Task: estimate the DFT (PBEsol) result for L12 GaFe3.
Answer: cell volume per atom 11.6 A^3/atom
As measured, it has a volume of 12.45 Å³/atom (diffraction).